Computed values

Formula; Space group; Case; Functional; Result; measured
BaAu2; P6/mmm; +1% biaxial strain in the (10-10) plane; PBEsol; "electron-phonon mass enhancement parameter λ 0.311; electronic mean free path at T = 300 K 12.31 nm"; -
zinc blende ZnS; -; biaxial ε∥ = +3%, (001) plane; PBEsol; V/N 19.5 Å^3/atom; unstrained ZnS (F-43m): volume 19.78 Å³/atom (diffraction)
B3 ZnO; -; biaxial ε∥ = -3%, (111) plane; PET-MAD-S 1.6+D3(BJ) (machine-learned potential); "energy difference ΔE with respect to the unstrained lattice 16.69 meV per atom; average in-plane stress (tensile positive) -7.554 GPa"; -
tetragonal ordered In0.5Sc0.5N; P-4m2; -; PBEsol; me* 0.27 mₑ; -
cubic KTaSe3; Pm-3m; -; r2SCAN+rVV10; V/N 26.0 Å^3/atom; -
trigonal ZrWSi; P3m1; -; r2SCAN; "mean density of states in a window of roughly ±0.2 eV centred on EF 0.503 states/eV per atom; average vF 4.053 10⁵ m/s; direction-averaged ωp 3.788 eV; basal-plane Drude plasma energy ħω_p 4.169 eV; bare c-axis plasma frequency ωp,c 2.876 eV; ⟨ρλ⟩ (orientational average) 16.43 10⁻¹⁶ Ω m²"; -
3C-SiC; F-43m; -; mBJ; me* 0.32 mₑ; electron mass 0.31 m_e (zincblende)
tetragonal Cu2As; P4/nmm; -; PBE; mean density of states in a window of roughly ±0.2 eV centred on EF 0.359 states/eV per atom; -
monoclinic BaMg2SbAs; C2/m; -; LDA; V/N 28.1 Å^3/atom; -
4H-Ag; P6_3/mmc; -; MACE-MPA-0 (machine-learned potential); V/N 18.0 Å^3/atom; volume 18.04 Å³/atom (diffraction)
rhombohedral AlF3; -; biaxial ε∥ = +3%, (0001) plane; PBEsol; "a 5.094 Å; c-axis length 12.40 Å; volumetric mass density 3.002 g/cc; avg. NN distance rNN 1.810 Å; shortest Al–neighbor distance in the first coordination shell 1.810 Å; longest Al–X distance (X = first-shell neighbor) 1.810 Å"; unstrained AlF3 (R-3c): a = 4.931, c = 12.446 Å (diffraction), density 3.18 g/cm³
trigonal TiNbN; P3m1; -; PBE; computed band-gap energy 0.00 eV; -
cubic Ag2ZnGe; F-43m; same cell size and shape as Li2ZnGe; PBEsol; "mean density of states in a window of roughly ±0.2 eV centred on EF 0.401 states/eV per atom; average vF 7.211 10⁵ m/s; second-order elastic constant C11 173.4 GPa; second-order elastic constant C12 240.1 GPa; second-order elastic constant C44 32.90 GPa"; -
cubic AuGa2; Fm-3m; under uniaxial strain of +1.5% in the [001] direction; PBEsol; room-temperature resistivity 9.6 μΩ cm; unstrained AuGa2 (Fm-3m): resistivity 12.9 μΩ cm (293 K, quoted from Jan and Pearson)
rhombohedral GeC; R-3m; under biaxial strain of +2.4% in the (0001) plane, other dimensions fixed; PBE+D3(BJ); computed band-gap energy 0.68 eV; -
hexagonal SrPd5; P6/mmm; -; PBE; mean density of states in a window of roughly ±0.2 eV centred on EF 0.971 states/eV per atom; -
trigonal HfTiCN; P3m1; -; r2SCAN; V/N 11.4 Å^3/atom; -
LiH; Fm-3m; -; GLLB-SC; computed band-gap energy 6.31 eV; -
trigonal ordered Mg0.5Zn0.5Se; P3m1; -; LDA; ΘD (elastic) 252.5 K; -
CdTe; -; under uniaxial strain of -1.5% in the [001] direction; PBEsol on HSE06 bands+SOC; "spherically averaged electron mobility μn (300 K) 1302 cm2/V·s; μn (∥ stress, 300 K) 1311 cm2/V·s; average electron mobility perpendicular to the stress at 300 K 1298 cm2/V·s; directionally averaged hole mobility at 300 K 111.4 cm2/V·s; longitudinal hole mobility μh (along the stress, T = 300 K) 128.9 cm2/V·s; average hole mobility perpendicular to the stress at 300 K 102.6 cm2/V·s"; "CdTe (F-43m): hole mobility 100 cm²/(V s) (300 K, undoped); unstrained CdTe (zincblende, F-43m): electron mobility 1000 cm²/(V s) (300 K)"
tetragonal GaBP2; P-4m2; -; LDA; hole effective mass (harmonic mean over directions) 0.240 mₑ; -
NaCl-type SnAs; -; at p = 1.5 GPa; WC; "mean density of states in a window of roughly ±0.2 eV centred on EF 0.314 states/eV per atom; average vF 15.01 10⁵ m/s"; -
elpasolite Cs2AgSbCl6; -; at p = 6 GPa; PBEsol; V/N 25.8 Å^3/atom; Cs2AgSbCl6 (Fm-3m) at ambient pressure: volume 30.32 Å³/atom (213 K, diffraction)
trigonal B2NP; P3m1; under uniaxial strain of +1.6% in the [1-100] direction; PBEsol; strain averaged over the two transverse directions -0.224 %; -